r2SCAN meta-GGA run on monoclinic Ag2In2S3Se (space group C2, monoclinic) finished: density = 5.069 g/cm³, mean distance to the nearest neighbour = 2.513 Å, lattice constant a = 12.90 Å, lattice constant b = 5.916 Å, lattice constant c = 5.997 Å, β of the conventional cell = 117.3 °
rev-vdW-DF2 run on Ge2BiAsTe5 (space group P3m1) finished: density = 6.721 g/cm³, mean distance to the nearest neighbour = 2.974 Å, lattice constant a = 4.239 Å, lattice constant c = 16.95 Å, mean distance from the Bi site to its 6 nearest neighbours = 3.156 Å
DFT (PBE) run on BiAl3O6 (space group Pm) finished: density = 5.222 g/cm³, mean distance to the nearest neighbour = 1.824 Å, lattice constant a = 6.281 Å, lattice constant b = 3.066 Å, lattice constant c = 6.758 Å, β of the conventional cell = 109.5 °
DFT (PBE) run on anti-NiAs-type niobium nitride, initialized in the NiAs-type phase finished: density = 8.124 g/cm³, mean distance to the nearest neighbour = 2.240 Å, lattice constant a = 2.933 Å, lattice constant c = 5.866 Å, shortest distance from Nb to another atom = 2.240 Å; vs experiment: a = 2.968, c = 5.535 Å (δ (NbN II), hexagonal, X-ray powder diffraction); NbN (NaCl type, Fm-3m): density 8.4 g/cm³
DFT (PBE) run on orthorhombic MoNbSe8V2 (space group Pmmm, orthorhombic) finished: density = 5.838 g/cm³, mean distance to the nearest neighbour = 2.484 Å, lattice constant a = 3.408 Å, lattice constant b = 8.745 Å, lattice constant c = 8.803 Å, mean distance from the Se site to its 3 nearest neighbours = 2.518 Å
DFT (PBEsol) run on monoclinic Ge2PtSi2Zr (space group C2, monoclinic) finished: density = 8.359 g/cm³, mean distance to the nearest neighbour = 2.626 Å, lattice constant a = 5.147 Å, lattice constant b = 8.129 Å, lattice constant c = 5.266 Å, β of the conventional cell = 118.4 °
r2SCAN meta-GGA run on 4H-ZnS (space group P63mc), started as P63mc (form 2) finished: density = 4.136 g/cm³, mean distance to the nearest neighbour = 2.333 Å, lattice constant a = 3.808 Å, lattice constant c = 12.46 Å, shortest distance from Zn to another atom = 2.332 Å; vs experiment: a = 3.814, c = 12.46 Å (4H); ZnS (phase not stated): density 4100 kg/m³ (Ag-activated scintillator)
DFT (PBE) run on α-sodium manganese dioxide (remark: not the ground state) finished: density = 4.016 g/cm³, mean distance to the nearest neighbour = 2.041 Å, lattice constant a = 5.890 Å, lattice constant b = 2.869 Å, lattice constant c = 5.928 Å, β of the conventional cell = 114.8 °; vs experiment: a = 5.663, b = 2.86, c = 5.804 Å (X-ray powder diffraction, on the paper's own axes); NaMnO2 (β, Pmmn): density 4.2 g/cm³
r2SCAN+rVV10 run on trigonal B5GaN5Sb (space group P3m1, trigonal) finished: density = 4.340 g/cm³, mean distance to the nearest neighbour = 1.731 Å, lattice constant a = 2.657 Å, lattice constant c = 19.75 Å, mean distance from the Sb site to its 3 nearest neighbours = 2.590 Å
DFT (PBEsol) run on CuAu-ordered GaInSb2 finished: density = 5.651 g/cm³, mean distance to the nearest neighbour = 2.704 Å, lattice constant a = 4.459 Å, lattice constant c = 6.328 Å, mean distance from the In site to its 4 nearest neighbours = 2.797 Å
DFT (PBE) run on YPbPSe (space group P4/mmm) finished: density = 6.457 g/cm³, mean distance to the nearest neighbour = 2.959 Å, lattice constant a = 4.185 Å, lattice constant c = 5.962 Å, mean distance from the Se site to its 6 nearest neighbours = 2.966 Å
r2SCAN+D3(BJ) run on HgPbF6 (space group P4/mmm) finished: density = 5.196 g/cm³, mean distance to the nearest neighbour = 2.117 Å, lattice constant a = 4.318 Å, lattice constant c = 8.943 Å, mean distance from the Pb site to its 2 nearest neighbours = 2.046 Å
DFT (PBE) run on InGa4Bi5 (space group R3m) finished: density = 6.849 g/cm³, mean distance to the nearest neighbour = 2.809 Å, lattice constant a = 4.617 Å, lattice constant c = 56.67 Å, mean distance from the Bi site to its 4 nearest neighbours = 2.831 Å
DFT (PBEsol) run on trigonal GeHfO6Zr (space group P3m1, trigonal) finished: density = 7.936 g/cm³, mean distance to the nearest neighbour = 2.100 Å, lattice constant a = 3.515 Å, lattice constant c = 8.572 Å, mean distance from the Ge site to its 8 nearest neighbours = 2.092 Å
PBE+D3(BJ) run on trigonal NbS3SeSn (space group P3m1, trigonal) finished: density = 5.018 g/cm³, mean distance to the nearest neighbour = 2.546 Å, lattice constant a = 3.541 Å, lattice constant c = 11.79 Å, mean distance from the Nb site to its 6 nearest neighbours = 2.510 Å
DFT (PBEsol) run on tetragonal F2HIn (space group P4/mmm, tetragonal) finished: density = 3.905 g/cm³, mean distance to the nearest neighbour = 1.974 Å, lattice constant a = 4.218 Å, lattice constant c = 3.677 Å, mean distance from the In site to its 6 nearest neighbours = 2.019 Å